Simulation summary

| Compound | Symmetry | Case | experiment | Method | Remark | Result |
|---|---|---|---|---|---|---|
| Ba2ZnAl2 | Immm | - | - | r2SCAN | - | DOS near EF (about ±0.2 eV) 0.801 states/eV per atom |
| InNiY2 | P4/mmm, No. 123 | (110) facet, slab thickness = 12.0 Å | - | r2SCAN | - | DOS near EF (about ±0.2 eV) 0.647 states/eV per atom |
| Pt3IrSb8 | R-3, No. 148 | (0001) facet, slab thickness = 11.2 Å | - | MS-B86bl | doubtful | DOS near EF (about ±0.2 eV) 0.468 states/eV per atom |
| In4AuRh | - | (101) slab, ~7 Å thick ({111} of the parent cubic lattice), outermost In replaced by Tl | - | LDA | doubtful | DOS near EF (about ±0.2 eV) 0.539 states/eV per atom |
| PtLa3Te2 | I4/mmm, No. 139 | (100) facet, slab thickness = 8.9 Å | - | PBEsol | - | DOS near EF (about ±0.2 eV) 0.915 states/eV per atom |
| PdRh5 | P4/mmm, No. 123 | (110) facet, slab thickness = 3.8 Å | - | r2SCAN | - | DOS near EF (about ±0.2 eV) 2.187 states/eV per atom |
| gamma′-AlNi3 | Pm-3m, No. 221 | (311) facet, slab thickness = 6.4 Å | - | vdW-DF2 | - | DOS near EF (about ±0.2 eV) 1.051 states/eV per atom; spin polarization near EF -33.15 %; largest on-site spin moment 0.311 μ_B |
| CoFe6 | R-3, No. 148 | (11-20) facet, slab thickness = 15.7 Å | - | LDA | - | DOS near EF (about ±0.2 eV) 1.014 states/eV per atom; spin polarization near EF 2.98 %; largest on-site spin moment 2.808 μ_B |
| Pt2BaAs2 | I4/mmm, No. 139 | (100) facet, slab thickness = 6.7 Å | - | vdW-DF3-opt2 | doubtful | DOS near EF (about ±0.2 eV) 0.524 states/eV per atom |
| TaHfS3Se | Pm, No. 6 | nanosheet, 1 monolayer | - | optB88-vdW | doubtful | DOS near EF (about ±0.2 eV) 0.386 states/eV per atom |
| Ni3RuY4 | P4/mmm, No. 123 | (110) facet, slab thickness = 9.5 Å | - | PBEsol | - | DOS near EF (about ±0.2 eV) 0.711 states/eV per atom |
| L12 Pd3V | - | - | Pd3V (I4/mmm): shear modulus = 75.5 GPa (ultrasonic sound velocities at 10 MHz) | PBEsol | - | DOS near EF (about ±0.2 eV) 1.157 states/eV per atom; average Fermi velocity 2.121 10⁵ m/s; spin polarization near EF 88.96 %; G_VRH 95.68 GPa; Young's modulus (Voigt–Reuss–Hill average) 249.4 GPa; elastic stiffness coefficient c11 294.6 GPa |
| Zr2ZnAl | - | (100) film, about 11 Å thick ({110} on the underlying tetragonal axes), with In for the outermost Al | - | PBEsol | - | DOS near EF (about ±0.2 eV) 0.932 states/eV per atom |
| AlCu2Hf | P63/mmc, No. 194 | (10-10) facet, slab thickness = 10.8 Å | - | rev-vdW-DF2 | - | DOS near EF (about ±0.2 eV) 0.518 states/eV per atom |
| Heusler GaNi2Sc | - | (110) facet, slab thickness = 10.5 Å | - | r²SCAN+rVV10 | - | DOS near EF (about ±0.2 eV) 0.655 states/eV per atom |
| Al6NbTi5 | Immm, No. 71 | (001) facet, slab thickness = 5.9 Å | - | HSEsol | - | DOS near EF (about ±0.2 eV) 0.777 states/eV per atom |
| NiFeCaAs2 | I-4m2, No. 119 | (100) facet, slab thickness = 6.0 Å | - | HSE06 | not the ground state | DOS near EF (about ±0.2 eV) 0.288 states/eV per atom; spin polarization near EF 32.42 %; largest on-site spin moment 3.171 μ_B |
| Al6Cu3Mn | P3m1, No. 156 | - | - | PBEsol | - | DOS near EF (about ±0.2 eV) 0.354 states/eV per atom; spin polarization near EF -41.47 %; largest on-site spin moment 1.584 μ_B |
| Zr2WSi2 | P4/mbm | (100) surface, 13.3 Å film | - | HSE06 | - | DOS near EF (about ±0.2 eV) 0.535 states/eV per atom |
| PtNi3 | I4/mmm | (100) surface, 9.0 Å film | - | optB88-vdW | - | DOS near EF (about ±0.2 eV) 1.666 states/eV per atom; spin polarization near EF -68.60 %; largest on-site spin moment 0.736 μ_B |
| LaMg3 | P63/mmc, No. 194 | (0001) facet, slab thickness = 10.5 Å | - | vdW-DF-C09 | doubtful | DOS near EF (about ±0.2 eV) 0.882 states/eV per atom |
| BaGa | P63/mmc | - | - | HSE06 | - | DOS near EF (about ±0.2 eV) 0.961 states/eV per atom |
| TaAu | P4/mmm | (110) surface, 12.2 Å film | - | HSE12s | - | DOS near EF (about ±0.2 eV) 0.641 states/eV per atom |
| RuV8 | I4/mmm, No. 139 | (101) facet, slab thickness = 8.4 Å | - | PBEsol | - | DOS near EF (about ±0.2 eV) 1.234 states/eV per atom |